First-principles data

ZrNbW4Cr2N4 (space group I4mm), [001] axis strained by +2.4%, remaining dimensions unchanged
functional: OFR2
DOS within ~0.4 eV of EF: 0.383 states/eV per atom

TiCl3, ultrathin sheet
functional: r2SCAN meta-GGA
unit cell dimension a: 6.170 angstrom
⟨dNN⟩: 2.424 angstrom
vertical height h between the lowest and highest atoms: 2.771 angstrom

Nb7W (space group I4/mmm)
functional: r2SCAN meta-GGA
DOS within ~0.2 eV of EF: 1.237 states/eV per atom
Voigt–Reuss–Hill shear modulus: 29.62 GPa
E_VRH: 84.44 GPa
C11: 222.7 GPa
C12: 195.9 GPa
C13: 146.6 GPa

LuIn2Ga2N5 (space group Immm)
functional: SevenNet-0 (machine-learned potential)
remark: without LO-TO splitting
top zone-centre optical mode: 517 cm^-1

Ag12In3Au (space group Fmm2)
functional: GGA-PBEsol
formation energy per atom: -0.1 eV per atom

CoFePdNi (space group P2/m)
functional: PBEsol+DMFT
largest screened d-shell local moment in the paramagnetic phase: 2.586 μB
max. instantaneous d moment: 2.797 μB

Li5NCl2 (space group Immm)
functional: LAK
V/N: 15 Å3/atom

BeCd6Te7 (space group R3)
functional: PET-OMAD-S+D3(BJ) (machine-learned potential)
bulk modulus K: 47 GPa

BrI (space group Cmcm), -1% biaxial strain in the (001) plane
functional: optPBE-vdW
remark: doubtful: it relaxed to a cell whose proportions differ from the given one's by over 8%
me*: 0.86 m0

CsCl-type SrS, external pressure of 3 GPa
functional: GGA-PBEsol
hole effective mass (harmonic mean over directions): 0.387 m0

GdBi2O4Cl (space group P4/mmm)
functional: PBE0
lowest ω_opt(Γ) (< 0 if imaginary): 56.30 cm^-1

PtTe2 (space group P6_3/mmc)
functional: DFT-LDA
calculated band gap Eg: 0.0 eV
measured: PtTe2 (layered 1T, P-3m1): band gap = 0.5 eV (monolayer, scanning tunneling spectroscopy)

NaSrRhF6 (space group P312), +1.6% biaxial strain in the (0001) plane
functional: r2SCAN meta-GGA
remark: doubtful
me*: 4.96 m0

Ti2FeAuCo2Al2 (space group P-4m2), biaxially strained by -0.75% in the (001) plane
functional: r2SCAN meta-GGA
total magnetic moment per atom: 0.0 μB/atom

WRu2Ga (space group P4/mmm)
functional: GGA-PBEsol
remark: without LO-TO splitting
top zone-centre optical mode: 228 cm^-1

MoFeIrPb (space group R3m)
functional: optB88-vdW
remark: doubtful: it includes the strain energy of another functional's geometry
formation energy per atom: 0.6 eV per atom

Ta6W5Co (space group Immm)
functional: r2SCAN meta-GGA
V/N: 16 Å3/atom

Sc4TiMnNi6 (space group P-3m1)
functional: BEEF-vdW
remark: doubtful: it includes the strain energy of another functional's geometry
formation energy per atom: -0.4 eV per atom

OsHBr2Cl4 (space group C2/m)
functional: rev-vdW-DF2
largest on-site spin moment: 1.835 μB

HfW2 (space group P63/mmc)
functional: SevenNet-0 (machine-learned potential)
bulk modulus K: 224 GPa

NiSn2Bi (space group P2_1/m)
functional: PET-OMat-S (machine-learned potential)
remark: doubtful
formation energy per atom: 0.0 eV per atom

Pb4SSe2Te (space group C2/m), +1.5% biaxial strain in the (001) plane
functional: r2SCAN meta-GGA
unit cell dimension a: 14.81 angstrom
lattice parameter b: 4.462 angstrom
unit-cell edge length c: 7.493 angstrom
crystal density: 7.787 g/cc
⟨dNN⟩: 3.082 angstrom
d_min(S–first shell): 3.056 angstrom

Ti3MnS6 (space group R-3)
functional: HSE06 hybrid DFT
total magnetic moment per atom: 0.3 μB/atom

BaCo4O7 (space group P6_3/m)
functional: GGA-PBEsol
remark: not the ground state; doubtful
lowest ω_opt(Γ) (< 0 if imaginary): 56.31 cm^-1